Computed values

## rock salt magnesium selenide
WC results
calculated band gap: 1.80 eV
observed: MgSe (zinc blende, F-43m): band gap 4.05 eV (300 K)

## β-bismuth tetratitanate
r²SCAN+SOC results
calculated band gap: 2.50 eV
observed: Bi2Ti4O11 (monoclinic, C2/c): optical gap 3.24 eV (powder, UV-Vis diffuse reflectance)

## ZrAlSb$_{2}$ (space group Amm2, #38)
GGA-PBEsol results
calculated band gap: 0.00 eV

## epsilon-indium(II) selenide, ε_[0001] = -3%, uniaxial
DFT-LDA results
calculated band gap: 0.00 eV
observed: unstrained InSe (P-6m2): band gap 1.31 eV (4 K, near-band-edge photoluminescence peak)

## InAl$_{3}$As$_{2}$Sb$_{2}$ (space group R3m, #160), (0001) in-plane biaxial strain of +3%, no out-of-plane cell relaxation
HSE06 hybrid DFT results
calculated band gap: 0.88 eV

## Rb$_{5}$HBr$_{3}$F (space group Cm, #8)
RS-DDH results
calculated band gap: 6.06 eV

## HfZrSn2As2 (space group P4mm)
HSE06 hybrid DFT results
calculated band gap: 0.00 eV

## AlGeTe3 (space group P-31m)
DD-r²SCANH results
calculated band gap: 1.79 eV

## ScIn$_{2}$AlO$_{6}$ (space group C2/m, #12)
HSE12s results
calculated band gap: 3.60 eV

## CdSnSSe (space group P$\bar{6}$m2, #187)
HSE06 hybrid DFT results
calculated band gap: 0.38 eV

## Pb$_{3}$MgSe$_{2}$Te$_{2}$ (space group R3m, #160), (10$\bar{1}$0) in-plane biaxial strain of +2%, no out-of-plane cell relaxation
HSE06 hybrid DFT results
calculated band gap: 0.99 eV

## marcasite-type FeSe2 (space group Pnnm), +1% biaxial strain in the (010) plane
r²SCANh results
calculated band gap: 1.52 eV
observed: unstrained FeSe2 (Pnnm): band gap 0.9 eV

## TiGeSi (space group Cmmm)
r²SCAN+SOC results
calculated band gap: 0.00 eV

## FeSbS (space group Pmn2$_{1}$, #31)
WC results
calculated band gap: 0.00 eV

## InAuO$_{2}$ (space group P6$_{3}$/mmc, #194)
rev-vdW-DF2 results
calculated band gap: 0.00 eV

## ScTiCo$_{2}$ (space group I4/mmm, #139)
PBEsol+DMFT results
calculated band gap: 0.00 eV

## CaNiZnSi2 (space group I-4m2)
HSE12s results
calculated band gap: 0.00 eV

## Ba$_{4}$PtP (space group P2/m, #10)
GGA-PBEsol results
calculated band gap: 0.00 eV

## MgCu$_{2}$SnTeSe$_{3}$ (space group Cm, #8)
AK13 results
calculated band gap: 0.54 eV

## Na2CaPbBr6 (space group R3)
vdW-DF results
calculated band gap: 3.72 eV

## lanthanum orthotantalate (space group I4$_{1}$/a, #88), (001) in-plane biaxial strain of +3.6%, no out-of-plane cell relaxation
DFT-LDA results
calculated band gap: 4.42 eV

## CdZn$_{2}$Te$_{3}$ (space group Cc, #9)
HSE06 hybrid DFT results
calculated band gap: 1.96 eV

## Zr$_{3}$MoRu$_{2}$ (space group P4/mmm, #123)
GGA-PBEsol results
calculated band gap: 0.00 eV

## Ga$_{5}$AlP$_{4}$Sb$_{2}$ (space group Pmm2, #25)
SCAN0 results
calculated band gap: 1.76 eV

## BeMgSnSiP4 (space group I-4)
DFT-LDA results
calculated band gap: 0.95 eV

## In3Au6Bi2Sb (space group P1)
optB88-vdW results
calculated band gap: 0.00 eV

## MgCd$_{2}$WN$_{4}$ (space group I$\bar{4}$2m, #121), at the lattice parameters of MgZn$_{2}$WN$_{4}$
GW (G₀W₀@r²SCAN) results
calculated band gap: 2.90 eV

## PtPd$_{2}$NiGe$_{2}$ (space group P$\bar{4}$m2, #115)
MS2 results
calculated band gap: 0.00 eV

## CsKSe (space group P42/mmc), on the lattice of CsKS
PBEsol+D3(BJ) results
calculated band gap: 1.62 eV

## rutile SnO2 (space group P42/mnm), -1.2% uniaxial strain along [100]
DSH results
calculated band gap: 4.13 eV
observed: SnO2 (P42/mnm): band gap 3.5 eV (n-type electrode)

## Al$_{3}$N$_{2}$P (space group Imm2, #44), under biaxial strain of -0.8% in the (001) plane
HSE06 hybrid DFT results
calculated band gap: 0.38 eV

## Ag3AuSe2 (space group R32), on the lattice of Ag3AuS2
GGA-PBEsol results
calculated band gap: 0.67 eV
observed: unstrained Ag3AuSe2 (I4132): band gap 0.9 eV (powder, diffuse reflectance)